First-principles data

Cu4Ni3Ru (space group Cmm2) by PBEsol → mean atomic volume 11.3 Å³/atom
InAlN2 (space group P3m1) by PET-OMat-S+D3(BJ) (machine-learned potential) → mean atomic volume 13.0 Å³/atom
SrMg2Ti2O7 (space group P1), Cm order with 67% unlike pairs by PBEsol (remark: doubtful: it relaxed to a cell whose proportions differ from the given one's by over 8%) → mean atomic volume 11.3 Å³/atom
PbSrSSe (space group R3m) by MACE-MPA-0 (machine-learned potential) → mean atomic volume 29.2 Å³/atom
LiO2 (space group Pa-3) by WC → mean atomic volume 9.2 Å³/atom [measured: LiO2 (Fm-3m): volume 8.59 Å³/atom (diffraction)]
Nb2Fe3Al (space group P4/mmm) by PET-OMat-S (machine-learned potential) → mean atomic volume 13.6 Å³/atom
CH4N2Se (space group Pmc2_1) by rVV10 → mean atomic volume 11.7 Å³/atom
CoAuAgIn (space group F-43m) by r²SCAN (remark: not the ground state) → mean atomic volume 17.0 Å³/atom
Si5S6 (space group C2/m) by r²SCAN → mean atomic volume 18.1 Å³/atom
Ru2LaSi2 (space group I4/mmm) by HSE06 → mean atomic volume 17.7 Å³/atom
Pb2Co (space group C2/m) by HSE03 (remark: doubtful: it relaxed to a cell whose proportions differ from the given one's by over 8%) → mean atomic volume 24.5 Å³/atom
Al6CuNi2Pt3 (space group Cmmm), -2.25% biaxial strain parallel to (001) by PBEsol → mean atomic volume 13.2 Å³/atom
SnAuSb (space group P2_13) by PET-MAD-S 1.6 (machine-learned potential) → mean atomic volume 24.9 Å³/atom
LaNi4Co (space group Cmmm) by SevenNet-l3i5 (machine-learned potential) → mean atomic volume 14.3 Å³/atom
PdCaO3 (space group P6_3/mmc), 12 GPa by r²SCAN-L → mean atomic volume 11.6 Å³/atom
C4H10N4O2 (space group P-1), 2 GPa by r²SCAN+rVV10 → mean atomic volume 7.4 Å³/atom [measured: C4H10N4O2 (P-1) at ambient pressure: volume 8.77 Å³/atom (295 K, diffraction)]
Cd3PbSSe3 (space group P3m1) by PET-OMAD-S (machine-learned potential) → mean atomic volume 29.4 Å³/atom
Al2GaBN4 (space group P2/m) by r²SCAN → mean atomic volume 8.2 Å³/atom
In3ScS6 (space group R-3) by PET-OMat-S (machine-learned potential) → mean atomic volume 22.5 Å³/atom
AlPdLa2 (space group P4/mmm) by PBEsol → mean atomic volume 24.5 Å³/atom
NbIrCo2 (space group Amm2), +1% uniaxial strain along [010] by PBEsol → mean atomic volume 12.8 Å³/atom
Ga3FeSc3Ge2 (space group P-62m), +2% biaxial strain parallel to (10-10) by r²SCAN → mean atomic volume 17.3 Å³/atom
Mn5Ge (space group P-62m) by MACE-MPA-0 (machine-learned potential) → mean atomic volume 11.3 Å³/atom
PbGe3SSe3 (space group Cm), -2.25% uniaxial strain parallel to [010] by r²SCAN+rVV10 → mean atomic volume 24.0 Å³/atom